optB88-vdW gives Sn5S2SeTe2 [I4mm] a calculated band gap Eg of 0.38 eV.

DFT-PBE gives an isolated sheet of GeSSe a calculated band gap Eg of 0.15 eV.

DFT-PBE gives BiInGa2O6 [P-3m1] a calculated band gap Eg of 0.93 eV.

DFT-PBEsol predicts that SnWO5 [I4mm] has a calculated band gap Eg of 1.78 eV.

DFT-PBEsol predicts that GeBiSbSe4 [I-4m2] has a calculated band gap Eg of 0.00 eV.

HSE06@PBE predicts that SnO [Pmn21] (+1.2% biaxial strain in the (010) plane) has a calculated band gap Eg of 2.19 eV. Measurements on unstrained SnO (P4/nmm) find a band gap of 0.7 eV.

GW (G0W0@PBEsol) gives half-Heusler ZrCoBi (uniaxial ε_[001] = -1.5%, ε⊥ = 0) a calculated band gap Eg of 1.18 eV.

DFT-PBEsol predicts that Ti2PtNiSi4 [Pm] (-0.5% equibiaxial strain in (001)) has a calculated band gap Eg of 0.00 eV.

DFT-PBEsol gives TiZr2O6 [Immm] (at 4 GPa) a calculated band gap Eg of 1.80 eV.

DFT-PBEsol gives Lu2Sc2Si3 [P-6m2] a calculated band gap Eg of 0.00 eV.

PBE+D3 predicts that SnSiC2 [P-4m2] (+1.5% biaxial strain in the (110) plane) (remark: doubtful) has a calculated band gap Eg of 0.92 eV.

DFT-PBEsol predicts that NbMoN2 [P-3m1] (uniaxial ε_[0001] = -4.5%, ε⊥ = 0) has a calculated band gap Eg of 0.00 eV.

DFT-HSE06 predicts that orthorhombic CaTiO3 has a calculated band gap Eg of 3.89 eV. Experiment gives CaTiO3 (Pnma) a band gap of 3.51 eV (powder, 295 K, UV-vis).

DFT (LDA) gives Hf3NbS8 [P2/m] (+1.5% uniaxial strain along [010]) a calculated band gap Eg of 0.00 eV.

revTPSS gives ZrTiTa2Si4 [Pmm2] a calculated band gap Eg of 0.00 eV.

DFT-r2SCAN predicts that Cs2AuTlI6 [P4/mmm] (at 2 GPa) has a calculated band gap Eg of 0.00 eV.

DFT-PBEsol gives wurtzite ZnSe [P63mc] (+2% biaxial strain in the (0001) plane) a calculated band gap Eg of 1.16 eV. When ZnSe (P63mc) is measured, the band gap is 2.87 eV (at 15 K, by transmission spectroscopy, on a single crystal).

DFT-PBE gives ZrSiGe2 [Cm] a calculated band gap Eg of 0.00 eV.

PW91 gives InF3 [R-3c] a calculated band gap Eg of 4.25 eV. In the lab, it shows a band gap of 8.2 eV.

DFT-PBE gives Pb3C2Ge [Cm] a calculated band gap Eg of 0.00 eV.

DFT-HSE06 predicts that TiZrS4 [P3m1] (+1.5% uniaxial strain along [11-20]) has a calculated band gap Eg of 0.98 eV.

DFT-r2SCAN predicts that SbO2 [P4_2/mnm] has a calculated band gap Eg of 0.00 eV. Experiment gives SbO2 (Pna21) a band gap of 3.26 eV (powder, UV-vis absorption at room temperature).

DFT-PBE predicts that Ti2O3 [R-3m] (at 3 GPa) has a calculated band gap Eg of 0.58 eV. Experiment gives Ti2O3 (corundum, R-3c) at ambient pressure a band gap of 0.1 eV (earlier experiment).

DFT-PBEsol predicts that RuNiAl4 [I4/mmm] (-0.5% equibiaxial strain in (001)) has a calculated band gap Eg of 0.00 eV.